First-principles data

| Crystal | Space group | System | Method | Remark | Result | measured |
|---|---|---|---|---|---|---|
| cubic WN | Pm-3m | - | r²SCAN | - | magnetization M 0.00 Bohr magnetons per atom | - |
| Zn2P2S6 | R-3 | - | HSE | - | theoretical bandgap energy 3.18 eV | Zn2P2S6 (C2/m): optical gap = 3.4 eV |
| BaSrSi2O6 | C2/c | - | r²SCAN | - | theoretical bandgap energy 4.82 eV | - |
| orthorhombic YbNiGe | Pnma | - | r²SCAN | - | theoretical density 9.81 g/cm3; formation energy ΔE_cp relative to the most competing phases -35 meV per atom; energy of cohesion 4.22 eV atom⁻¹; electronic density of states at the Fermi level N(E_F) 1.08 per eV per atom | - |
| monoclinic LiPOF4 | C2/c | - | HSE | - | E_f -2.66 eV atom⁻¹ | - |
| tetragonal HfNbMo | P4122 | - | GGA-PBE | - | bulk modulus B_0 170 GPa | - |
| monoclinic LaLuOSe2 | P21/m | - | r2SCAN+rVV10 | - | magnetization M 0.00 Bohr magnetons per atom | - |
| orthorhombic LiNbO3 | Ima2 | - | r²SCAN | - | E_f -2.66 eV atom⁻¹ | LiNbO3 (R3c): formation enthalpy = -1338 kJ/mol, or -2.774 eV/atom |
| cubic Cs2CuCrF6 | Fm-3m | - | r2SCAN+U | - | magnetization M 0.00 Bohr magnetons per atom | - |
| tetragonal GdHg3In4 | I4/mmm | - | r²SCAN | - | theoretical density 10.14 g/cm3; formation energy ΔE_cp relative to the most competing phases 59 meV per atom; energy of cohesion 2.09 eV atom⁻¹; electronic density of states at the Fermi level N(E_F) 0.33 per eV per atom | - |
| hexagonal MnInO3 | P63cm | - | a learned potential, quasi-harmonic to first order, on a structure that the potential relaxed and DFT didn't | - | direction-averaged linear CTE at 300 K (MLIP) 6.9 ppm/K; average coefficient of linear thermal expansion between 300 and 1000 K from a machine-learned interatomic potential 8.3 ppm/K; MLIP-predicted mode-averaged Gruneisen parameter at T = 300 K 1.37; (∂P/∂T)_V at 300 K from a machine-learned interatomic potential 3.84 MPa/K; a-axis CTE at 300 K (MLIP) 5.8 ppm/K; coefficient of thermal expansion in the b direction at 300 K calculated with a machine learning interatomic potential 5.8 ppm/K | - |
| cubic Fe3Co4Ir | Im-3m | - | r²SCAN | - | magnetization M 2.21 Bohr magnetons per atom | - |
| tetragonal Cs3Ru4P4 | P4mm | without spin polarization | r2SCAN+rVV10 | - | E_f -0.62 eV atom⁻¹ | - |
| NiTeO4 | Pnc2 | - | a study of an altermagnet's splitting in HSE06 (with r2SCAN+U's k-mesh correction) | - | average altermagnetic spin splitting (HSE06) 0.031 eV | - |
| tetragonal KAlTe2 | I-42d | - | an optimally tuned hybrid (PBE-based) | - | optimally tuned α_SR 39.8 %; ⟨r²⟩ − ⟨r⟩² of the Wannier function used for tuning 2.88 Å² | - |
| UZr2TaN4 | R3m | - | r²SCAN | the magnetic order is undecided | highest magnetic moment on any atom 1.52 μ_B; J_s 0.00 T; absolute spin polarisation at the Fermi level 0.0 %; E(lowest non-FM order) − E(FM) -3.5 meV per magnetic atom | - |
| hexagonal LiBaAs | P-6m2 | - | r2SCAN+rVV10 | - | average volume per atom 26.8 Å3/atom | - |
| monoclinic TlCu3S2 | C2/m | - | HSE | - | theoretical bandgap energy 1.14 eV | - |
| trigonal AcSiI | P-3m1 | - | optB86b-vdW | - | theoretical density 6.46 g/cm3; electronic density of states at the Fermi level N(E_F) 0.385 per eV per atom | - |
| orthorhombic SnWO4 | Pnna | - | r²SCAN | - | E_f -2.02 eV atom⁻¹ | SnWO4 (phase not stated): formation enthalpy = -1163 kJ/mol, or -2.009 eV/atom (298 K) |
| trigonal Sr(IO3)2 | P-3 | - | an optimally tuned hybrid (PBE-based, with a spin-orbit correction) | - | theoretical energy difference ΔE_g between the smallest direct and fundamental band gaps using the optimally tuned (OT) hybrid 0.45 eV | - |
| Rb3YBr6 | P21/c | - | r2SCAN+rVV10 | - | average volume per atom 37.8 Å3/atom | - |
| tetragonal Fe2RhP | I-4 | - | r²SCAN | - | highest magnetic moment on any atom 2.77 μ_B; J_s 1.30 T; absolute spin polarisation at the Fermi level 55 %; E(lowest non-FM order) − E(FM) 85 meV per magnetic atom | - |
| monoclinic Ba5Nb2O9(O2) | C2 | - | r²SCAN | - | average volume per atom 15.7 Å3/atom | - |
| orthorhombic MgSnN2 | Pna21 | - | GGA-PBE | - | magnetization M 0.00 Bohr magnetons per atom | - |
| tetragonal SmOBr | P4/nmm | - | GGA-PBE | - | E_f -2.88 eV atom⁻¹ | formation enthalpy = -941.3 kJ/mol (with estimated heat capacities, at 298 K, by Knudsen effusion) |
| orthorhombic Zr5Cr5P5H3 | Pmmn | - | r²SCAN | - | highest magnetic moment on any atom 2.41 μ_B; J_s 0.00 T; absolute spin polarisation at the Fermi level 0.0 %; E(lowest non-FM order) − E(FM) -132 meV per magnetic atom | - |
| cubic Mn6OsGe | Fm-3m | - | r²SCAN | - | theoretical bandgap energy 0.00 eV | - |
| cubic LiMn2Ge | Fm-3m | - | r²SCAN | - | highest magnetic moment on any atom 3.69 μ_B; J_s 0.00 T; absolute spin polarisation at the Fermi level 0.0 %; E(lowest non-FM order) − E(FM) -113.2 meV per magnetic atom | - |
| orthorhombic EuNiO3 perovskite | - | - | GGA-PBE | - | highest magnetic moment on any atom 6.08 μ_B; J_s 1.18 T; absolute spin polarisation at the Fermi level 82 % | - |
| MgCr2Te4 | Fd-3m | - | GGA-PBE | - | average volume per atom 28.2 Å3/atom | - |
| monoclinic Sr3Cr10O16 | P21/m | - | r2SCAN+U | - | E_f -2.33 eV atom⁻¹ | - |